How well do first-principles methods describe cerussite (PbCO3) (Pnma)?

### Band gap
| source | value | notes |
|---|---|---|
| B3LYP | 5.30 eV | calculated |
| vdW-DF-cx | 3.27 eV | calculated |
| PBE0 | 5.62 eV | calculated |
| revTPSS | 3.46 eV | calculated |
| LDA | 3.05 eV | calculated |
| PBE | 3.36 eV | calculated |
| rVV10 | 3.22 eV | calculated |
| r²SCAN | 3.82 eV | calculated |
| PBEsol | 3.25 eV | calculated |
| optB86b-vdW | 3.31 eV | calculated |
| BLYP | 3.31 eV | calculated |
| vdW-DF2 | 3.21 eV | calculated |
| HSE06 | 4.63 eV | calculated |
| RPBE | 3.41 eV | calculated |
| measured | 4.4 eV | - |

### Static dielectric constant
| source | value | notes |
|---|---|---|
| r²SCAN | 26.7 | calculated |
| PBEsol | 25.36 | calculated |
| measured | 18.6 | 298 K, at 100 MHz |
| measured | 18.58 | - |
| measured | 22.66 | powder, coaxial line at 900 MHz |